r2SCAN run on Gd12Al17Si3O45N3 (space group P1) finished: bulk modulus = 185 GPa
r2SCAN run on UCr₄C₄ (space group I4/m) finished: bulk modulus = 188 GPa
r²SCAN+rVV10 run on Ra₂InSb₂F (space group P4₂/mcm) finished: bulk modulus = 36 GPa
r²SCAN+rVV10 run on NaTaSeS (space group P63mc) finished: bulk modulus = 83 GPa
r²SCAN+rVV10 run on Sc5Te4Se4 (space group C2/m) finished: bulk modulus = 42 GPa
r2SCAN run on L12 YIn₃ finished: bulk modulus = 61 GPa
r2SCAN run on CuZn₂Al₃O₈ (space group R-3m) finished: bulk modulus = 205 GPa
r²SCAN+rVV10 run on NaSi₃BO₈ (space group P-1) finished: bulk modulus = 79 GPa [lab value: bulk modulus 68.7 GPa (triclinic feldspar, B ordered in T1o, high-pressure powder X-ray diffraction)]
r2SCAN run on Y₂Zr₇N₁₀ (space group P6₃/mmc) finished: bulk modulus = 210 GPa
r2SCAN run on YTh₂CN₂ (space group P-3m1) finished: bulk modulus = 165 GPa
r²SCAN+rVV10 run on CaSnAs2 (space group R-3m) finished: bulk modulus = 64 GPa
r2SCAN run on K2SrBr4 (space group Pbam) finished: bulk modulus = 16 GPa
r²SCAN+rVV10 run on Sr₂Pd₂In (space group C2/c) finished: bulk modulus = 58 GPa
r2SCAN run on NaCuSe (space group P4/nmm) finished: bulk modulus = 46 GPa
r2SCAN run on LaIr2InN (space group Cmcm) finished: bulk modulus = 140 GPa
r2SCAN run on BaHf₆Ta₂Sb₄S₂₄ (space group P-31m) finished: bulk modulus = 22 GPa
r2SCAN run on NaTh₂(AsO₄)₃ (space group Cc) finished: bulk modulus = 70 GPa
r2SCAN run on SrTa₂O₆ (strontium metatantalate) (space group Pbcn) finished: bulk modulus = 108 GPa
r2SCAN run on K₂Zr₄O₃N₃ (space group P-3m1) finished: bulk modulus = 142 GPa
r²SCAN+rVV10 run on TaOBr3 (space group P42/mnm) finished: bulk modulus = 27 GPa
r2SCAN run on GaAlSiO₅ (space group Pnma) finished: bulk modulus = 168 GPa
r2SCAN run on Ti₆NiPd (space group F4₁32) finished: bulk modulus = 137 GPa
PBEsol run on Sc₄Ge₂C (space group I4/mmm) finished: bulk modulus = 97 GPa
r2SCAN run on Na₄LiCu₅O₆F₂ (space group P2₁/m) finished: bulk modulus = 58 GPa
r2SCAN run on YOsIr (space group Amm2) finished: bulk modulus = 217 GPa
r2SCAN run on LaBeB₅ (space group P4mm) finished: bulk modulus = 147 GPa
r2SCAN run on HfMoO₅ (space group Pnma) finished: bulk modulus = 36 GPa
r2SCAN run on Zn₅Ga₁₆Ge₃As₂₄ (space group P2) finished: bulk modulus = 71 GPa
r2SCAN run on Ti₂Re (space group I4/mmm) finished: bulk modulus = 166 GPa
r2SCAN run on Ti₉O₁₇ (space group Cmcm) finished: bulk modulus = 187 GPa
r2SCAN run on LaLuO₂ (space group R-3m) finished: bulk modulus = 130 GPa
r2SCAN run on Be₃WN₄ (space group P-3m1) finished: bulk modulus = 175 GPa